Ti2HfCN2 in P-3m1 / optB88-vdW (remark: doubtful: it includes the strain energy of another functional's geometry) / formation energy: -1.8 eV atom⁻¹
ordered WGe0.5Si1.5 in Amm2 / DFT-PBE / formation energy: -0.2 eV atom⁻¹
GaAlNP in P3m1 / DFT (LDA) / formation energy: -0.7 eV atom⁻¹
ZrPdTe4 in C2/m / MACE-MPA-0 (machine-learned potential) / formation energy: -0.5 eV atom⁻¹
3R-molybdenum disulfide in R3m / DFT (LDA) (remark: doubtful: it includes the strain energy of another functional's geometry) / formation energy: -1.1 eV atom⁻¹ [experimental value: MoS2 (P63/mmc): formation enthalpy -276.01 kJ/mol (298 K)]
TaW2 in Fmmm / DFT-PBEsol / formation energy: -0.1 eV atom⁻¹
ordered Ta0.5Nb0.5Co3 in P4/mmm / DFT-PBEsol (remark: doubtful: it includes the strain energy of another functional's geometry) / formation energy: -0.2 eV atom⁻¹
ordered Nb0.25Ta0.75O2 in C2/m / DFT-PBEsol / formation energy: -2.7 eV atom⁻¹
AuCu3-type ScPd3 / PET-OMat-S (machine-learned potential) / formation energy: -0.8 eV atom⁻¹
Ge2Bi2Te5 in Cm / PET-OMat-S (machine-learned potential) / formation energy: -0.1 eV atom⁻¹ [experimental value: Ge2Bi2Te5 (P-3m1): formation enthalpy -210 kJ/mol, or -0.2418 eV/atom (powder, 298 K, EMF of concentration cells)]
HfGe2Si3N8 in Pm / PET-MAD-S 1.6 (machine-learned potential) / formation energy: -0.9 eV atom⁻¹
ordered CdS0.6Se0.4 in Cm / PET-OMat-S (machine-learned potential) / formation energy: -0.6 eV atom⁻¹
ZnSiN2 (zinc silicon nitride) in R-3m / SevenNet-0+D3(BJ) (machine-learned potential) / formation energy: -0.6 eV atom⁻¹
PtNiGeSi in P21/m / DFT (LDA) (remark: doubtful: it includes the strain energy of another functional's geometry) / formation energy: -0.5 eV atom⁻¹
ZrNb in P21/m / SevenNet-l3i5 (machine-learned potential) (remark: doubtful: it relaxed to a cell whose proportions differ from the given one's by over 8%) / formation energy: 0.1 eV atom⁻¹
MnP-type platinum monogermanide / r2SCAN+rVV10 (remark: doubtful: it includes the strain energy of another functional's geometry) / formation energy: -0.5 eV atom⁻¹ [experimental value: formation enthalpy -90.79 kJ/mol (direct synthesis calorimetry)]